Simulation summary

tetragonal FeSi2 by RPBE => formation enthalpy -0.30 eV/atom; vs measured: formation enthalpy -77.8 kJ/mol (tetragonal)
monoclinic AgCuMn2As2 (Pm), uniaxial strain ε = +1.5% along [100] by PBE => longest As bond length in the first coordination shell 2.852 Å, mean strain normal to the load axis -0.418 %
monoclinic ordered Mg0.2Zn0.8O (Cm), -2% equibiaxial strain in (100) by PBE => volume 12.1 Å3/atom
GdRuNiSi2 (I-4m2), +2.25% uniaxial strain along [001] by PBE => magnetic moment per atom 1.42 Bohr magnetons per atom
rhombohedral SrPbF4 (R-3m) by PBE => lowest optical phonon frequency at Γ (imaginary shown as negative) 60.92 cm-1
cubic K3SbS4 (I-43m) by LAK => electron effective mass m* 0.60 m_e
trigonal Ti2CrCN2 (P3m1), with the lattice vectors of Ti2HfCN2 by PBE => largest on-site spin moment 2.326 Bohr magnetons, unscreened plasma energy averaged over polarisation directions 3.085 eV, ω_p (basal plane) 3.331 eV, ħω_p,c 2.520 eV, ρ_0λ averaged over transport directions 21.84 10⁻¹⁶ Ω m², in-plane ρλ product 19.57 10⁻¹⁶ Ω m²
BaSrTi2O6 (P4/mmm) by PBEsol (remark: doubtful: the cells may differ in a second way, such as a distortion that only some of them made, so their differences needn't come from the stated change) => mass density 5.699 g/cm^3, nearest-neighbor distance averaged over all atoms 2.126 Å
tetragonal ordered InAs0.6Sb0.4 (I-4m2), -0.8% equibiaxial strain in (001) by PBEsol => energy relative to the unstrained structure 0.838 meV atom⁻¹, average in-plane stress (σ_xx + σ_yy)/2 (tensile > 0) -0.542 GPa
cubic SrZrO3 (Pm-3m) by PBEsol => volume 14.1 Å3/atom; vs measured: SrZrO3 (Pnma): volume 13.79 Å³/atom (diffraction)
Co2FeAl (Fm-3m) by LDA (VWN) => Fermi-surface average of v_F 5.243 10⁵ m/s, largest on-site spin moment 2.696 Bohr magnetons; vs measured: CoFe0.5Al0.5 (Pm-3m): ordered moment 2.68 μB (film, 10 nm, for Fe, 300 K, XMCD sum rules)
rhombohedral ordered CdAl0.5In1.5O4 (R-3m), +1.2% equibiaxial strain in (0001) by LDA => electron effective mass m* 0.16 m_e
orthorhombic WTi2VSi4 (Pmm2) by PBE => longest Si bond length in the first coordination shell 3.123 Å
tetragonal LaAgTa2O7 (I-4m2), uniaxial strain ε = +2% along [110] by PBE => volume 15.2 Å3/atom
orthorhombic perovskite BaTiO3 by LDA => lattice parameter a 3.935 Å, cell parameter along the b axis 5.605 Å, c-axis lattice parameter 5.616 Å, mass density 6.253 g/cm^3, nearest-neighbor distance averaged over all atoms 2.070 Å, minimum distance from O to its nearest neighbors 1.878 Å; vs measured: a = 3.986, b = 5.674, c = 5.69 Å (diffraction, on the paper's own axes); BaTiO3 (phase not stated): density 5.9 g/cm³ (described as isotropic)
CuO (Fm-3m) by PBE => volume 9.6 Å3/atom; vs measured: CuO (C2/c): volume 9.85 Å³/atom (diffraction)